rhombohedral indium telluride (InTe) [R3m, No. 160] was studied in SevenNet-l3i5+D3(BJ) (machine-learned potential), where its mean atomic volume equals 35 A^3/atom. In the lab, InTe (Fm-3m) shows a volume of 29.22 Å³/atom (diffraction).
Within GFN1-xTB (tight binding), WS2 [Pa-3] (at 3 GPa) is found to have a mean atomic volume of 17 A^3/atom. In experiments on WS2 (R3m) at ambient pressure, the volume is 17.74 Å³/atom (diffraction).